Computed values

Compound; Symmetry; Case; Theory; Remark; Maximum zone-center phonon frequency (no LO-TO splitting) [cm⁻¹]; measured
ordered Mg0.8Zn0.2Se; R3m, #160; -; DFT (r2SCAN); without LO-TO splitting; 336; -
Heusler InCu2Sc; -; -; PET-OMAD-S (machine-learned potential); without LO-TO splitting; 234; -
ZnTi2N MAX phase; -; under biaxial strain of +2% in the (0001) plane; DFT (PBEsol); without LO-TO splitting; 603; -
MoV2O8; Cmm2, #35; -; DFT (r2SCAN); without LO-TO splitting; 1007; -
AgLaMg2; F-43m, #216; -; DFT (LDA); without LO-TO splitting; 226; -
ordered Sn0.5Ge1.5C; Cm, #8; at 8 GPa; DFT (PBEsol); without LO-TO splitting; 1064; -
magnesium germanium nitride; R-3m, #166; -; SOGGA; without LO-TO splitting; 955; -
ordered Cd0.375Zn0.625S0.75Se0.25; P3m1, #156; -; DFT (PBEsol); without LO-TO splitting; 335; -
barium tetrafluorostannate; Amm2, #38; -; PBEsol+D3; without LO-TO splitting; 331; BaSnF4 (P4/nmm): highest zone-centre phonon = 467 cm⁻¹ (powder, Raman at ambient pressure)
SnNiLuLi; F-43m, #216; +2% biaxial (001) strain at constant perpendicular cell length; DFT (r2SCAN); without LO-TO splitting; 366; -
Hf2PbGeO8; Cmm2; -; PET-OMat-S (machine-learned potential); without LO-TO splitting; 743; -
Au5Nb; Cmmm, #65; -2.4% [001] uniaxial strain; hybrid DFT (HSE06); without LO-TO splitting; 169; -